[PBE0] gamma-CuBr [F-43m]: calculated smallest direct gap = 2.890 eV; vs expt.: band gap = 2.91 eV (zinc blende, 300 K)
[PET-OMAD-S (machine-learned potential)] AlGaN₂ [P3m1], P3m1-ordered, unlike-pair fraction 17%: energy relative to the P3m1 order with 33% unlike pairs = -0.324 meV/atom
[PBEsol] HfKLaO₆Sn [P4mm]: calculated smallest direct gap = 3.207 eV
[PET-OMat-S (machine-learned potential)] Al3PSb2 [P3m1]: volume = 26.9 Å³/atom
[LDA] Cd₂MgMn₃Te₆ [P4/mmm], at 3 GPa: net magnetic moment = 1.12 μB/atom
[HSE06@PBE] InS [I4/mcm], +0.75% uniaxial strain along [001]: calculated smallest direct gap = 0.805 eV; vs expt.: unstrained InS (β, orthorhombic): smallest direct gap = 2.58 eV
[PBEsol] MgCu6Zn [P4/mmm], -1.6% biaxial strain in the (110) plane: density of states within about 0.2 eV of the Fermi level = 0.290 states/eV per atom, energy relative to the unstrained cell = 5.152 meV/atom, mean in-plane stress, positive in tension = -3.998 GPa
[rev-vdW-DF2] MnPSe₃ [R3̄], at 8 GPa: lattice constant a = 6.129 Å, lattice constant c = 17.73 Å, density = 5.576 g/cm³, mean distance to the nearest neighbour = 2.281 Å, shortest distance from P to its first shell of neighbours = 2.190 Å, longest distance from P to its first shell of neighbours = 2.215 Å; vs expt.: MnPSe3 (R-3) at ambient pressure: a = 6.38 Å
[r2SCAN] BaO₆PbTi₂ [Pmm2] (remark: doubtful): hole mass (harmonic mean over directions) = 0.940 m_e
[HSEsol] RbCuTiN2 [P-4m2]: calculated smallest direct gap = 2.268 eV
[PBEsol] Al₆Ni₃PtRh₂ [Pmm2], biaxial ε∥ = +1.5%, (100) plane: density of states within about 0.4 eV of the Fermi level = 0.423 states/eV per atom, energy relative to the unstrained cell = 3.886 meV/atom, mean in-plane stress, positive in tension = 3.446 GPa
[RPBE] AlIn₂N₄Y [Cm]: hole mass (harmonic mean over directions) = 1.935 m_e
[r2SCAN] B2 AlPd [Pm3̄m]: lattice constant a = 3.051 Å, density = 7.797 g/cm³, mean distance to the nearest neighbour = 2.643 Å, shortest distance from Pd to its first shell of neighbours = 2.643 Å, longest distance from Pd to its first shell of neighbours = 2.643 Å; vs expt.: a = 3.036 Å (CsCl type, high-temperature form), density = 7.812 g/cm³ (cubic, phase stable above 1128 K, X-ray)
[LDA] GeO₈Si₃ [C2] (remark: doubtful: it includes the strain energy of another functional's geometry): formation energy = -2.72 eV/atom
[PBE] BN₂Sc [Cm], +2% (001) biaxial strain, out-of-plane dimension fixed: mean distance to the nearest neighbour = 1.720 Å, shortest distance from B to its first shell of neighbours = 1.425 Å, longest distance from B to its first shell of neighbours = 1.711 Å
[PBEsol] ClGe₄H₄N, free-standing 2D crystal (remark: doubtful): electron affinity = 3.29 eV
[SevenNet-0 (machine-learned potential)] TlZr₃ [Pm3̄n] (remark: without LO-TO splitting): highest zone-center phonon frequency = 172 cm-1
[PBE] 1T-S₂Ta: density of states within about 0.2 eV of the Fermi level = 0.468 states/eV per atom, mean Fermi velocity = 5.561 10⁵ m/s
[LDA+U] NiO, sheet, on the lattice of SnO: work function = 5.50 eV
[PBEsol] Ca3VSe4 [Pm-3m]: bulk modulus = 57 GPa
[PBEsol] CsH₂O₄P [P2₁], biaxial ε∥ = -2.4%, (001) plane: longest distance from P to its first shell of neighbours = 1.569 Å, strain normal to the (001) plane = 2.498 %
[PBE+D3(BJ)] MoSe₄Ta [Cm]: lattice constant a = 12.55 Å, lattice constant b = 3.358 Å, lattice constant c = 5.830 Å, density = 8.107 g/cm³, mean distance to the nearest neighbour = 2.552 Å, β of the conventional cell = 98.88 °
[HSEsol] BrIPb, free-standing 2D crystal (remark: doubtful): ionization energy = 7.17 eV
[rev-vdW-DF2] Bi₂GeSb₂Te₇ [P3m1]: formation energy = -0.16 eV/atom
[PET-OMAD-S+D3(BJ) (machine-learned potential)] AlAsInP [R3m], biaxial ε∥ = -2%, (0001) plane (remark: without LO-TO splitting): highest zone-center phonon frequency = 417 cm-1
[PET-OMAD-S (machine-learned potential)] Cd₂PbS₄Sn [Cmmm]: bulk modulus = 64 GPa
[rev-vdW-DF2] MoSnSe4 [P-6m2]: volume = 23.0 Å³/atom
[r2SCAN] S₅Sn₃Zn₂ [I4/mmm]: lowest optical phonon at the zone centre (negative if imaginary) = -139.0 cm⁻¹
[PET-OMAD-S (machine-learned potential)] orthorhombic CaCl2 [Pnnm]: volume = 27.7 Å³/atom; vs expt.: volume = 28.09 Å³/atom (diffraction)
[PET-MAD-S 1.6 (machine-learned potential)] Al₃W [I4/mmm] (remark: without LO-TO splitting): highest zone-center phonon frequency = 390 cm-1
[HSE06] Sn2SbVO6 [Pmm2]: largest spin moment on one atom = 1.003 μB
[PBEsol] Cl₂LiNaO₈ [Amm2], biaxial ε∥ = +2.4%, (100) plane: calculated smallest direct gap = 5.658 eV